Computed values

YBiO2Te in P21/m, no. 11
functional: HSE06
calculated lowest direct bandgap: 2.551 eV
median energy of optical transitions: 4.863 eV

C6H6Se4 in P21, no. 4
functional: RS-DDH
calculated lowest direct bandgap: 2.308 eV

ordered GeS0.25Se0.25Te0.5 in Cmmm, no. 65
functional: r²SCAN
cell volume per atom: 24 Å^3/atom

ordered AlSe0.5S0.5 in Cm, no. 8
functional: r2SCAN+D3(BJ)
m_h* (harmonic average over directions): 0.513 m₀
arithmetic mean of the Voigt and Reuss shear moduli: 14.54 GPa
E_VRH: 36.28 GPa
ν (Hill average): 0.248

C14H14N4O6 in P-1, no. 2, at 4.5 GPa
functional: TM
effective mass of electrons: 2.64 m₀

Au2Al2S3Te in C2
functional: PET-OMat-S (machine-learned potential)
remark: without LO-TO splitting
highest-frequency Γ mode without LO–TO splitting: 421 cm⁻¹

Ti4Co3IrP4 in P-43m, no. 215, lattice fixed to that of Ti4Co3IrAs4
functional: HSE06
calculated electronic band gap: 1.5 eV

SbNSe in P21/c, no. 14, biaxial ε_∥ = -1%, (001) plane
functional: rev-vdW-DF2
longest N bond length in the first coordination shell: 1.112 Å
ε_zz (z normal to the (001) plane): 0.631 %

SiAs2O7 in P63/m, no. 176
functional: r²SCAN
formation energy: -1.7 eV/atom

SnPbGe3Si in Cm, no. 8, Cm-type order, 71% pairs of dissimilar atoms
functional: r²SCAN
a: 14.09 Å
b lattice parameter: 4.210 Å
cell length c: 6.037 Å
mass per unit volume: 5.868 g/cc
average nearest-neighbor distance: 2.528 Å

Sn2Cu5S7 in C2, no. 5
functional: r²SCAN
cell volume per atom: 20 Å^3/atom
measured: volume 19.59 Å³/atom (293 K, diffraction)

Ag6InSn2 in C2/m, no. 12
functional: PBEsol
density of electronic states g(E) within roughly 0.2 eV on either side of the Fermi level: 0.348 states/eV per atom